With DFT (PBEsol), we obtain for GeSi5 in P3m1 a theoretical E_g (direct) of 1.376 eV.

Calculations on WMoC in P3m1 (-3% uniaxial strain along [1-100]) with PET-OMat-S (machine-learned potential) yield a cell volume per atom of 12.4 Å³/atom.

With PET-OMAD-S (machine-learned potential), we obtain for niobium nitride in I41md (-0.75% biaxial strain in the (001) plane) (remark: without LO-TO splitting) a top zone-centre optical mode of 534 cm^-1.

Calculations on alpha-lithium nitride with DFT (LDA) yield a cell volume per atom of 10.3 Å³/atom. In the lab, it shows a volume of 11.36 Å³/atom (diffraction).

With r²SCAN+D4, we obtain for InGaP2 in Cm (+0.75% uniaxial strain along [100]) a directional harmonic mean hole mass ⟨1/m_h*⟩⁻¹ of 0.227 m0.

With DFT (PBEsol), we obtain for Ta2W3Re in Cmm2 a theoretical density of 18.93 g/cm^3, an avg. NN distance r_NN of 2.709 Å, an a of 3.169 Å, a lattice constant b of 4.532 Å, a lattice constant c of 13.44 Å and a mean bond length between the Re site and its 8 nearest neighbours of 2.731 Å.

Calculations on ZrTi2N3 in C2/m (C2/m order) with DFT (LDA) (remark: doubtful: it includes the strain energy of another functional's geometry) yield an energy relative to the Immm ordering of -7.961 meV/atom.

Calculations on a sheet of PdTe2 with HSE06@PBE yield a theoretical energy gap of 1.89 eV.

With DFT (PBE), we obtain for Li2PbNP in P4/mmm a ΔH_f of 0.00 eV per atom.

Calculations on In6AlGaS8 in Amm2 (-2.4% biaxial strain in the (010) plane) with DFT (r2SCAN) yield a strain-induced change in total energy of 5.971 meV/atom and a mean in-plane stress σ_∥ (positive = tensile) of -1.536 GPa.

Calculations on CuInSn2P4 in I-4 with PET-MAD-S 1.6 (machine-learned potential) yield a cell volume per atom of 23.4 Å³/atom.

With DFT (PBEsol), we obtain for LiIrSc2 in Fm-3m (remark: without LO-TO splitting) a top zone-centre optical mode of 401 cm^-1.

Calculations on a two-dimensional crystal of Hf2TiSe6 (+2% uniaxial strain in its plane, at right angles to a shortest lattice vector, other dimensions held) with DFT (LDA) yield a mean density of states in a window of roughly ±0.2 eV centred on E_F of 0.108 states/eV per atom.

With hybrid DFT (HSE06), we obtain for Mn2AsBr in P3m1 (at 3 GPa) a theoretical energy gap of 0.00 eV.

With DFT (PBEsol), we obtain for HfSi5N8 in I-4 an electron band mass of 0.82 m0.

With DFT (PBE), we obtain for manganese selenide in I-4m2 (-3.6% biaxial strain in the (110) plane, other dimensions held) an avg. NN distance r_NN of 2.456 Å, a shortest Se–X distance (X in the first shell) of 2.456 Å and a longest Se bond length in the first coordination shell of 2.456 Å.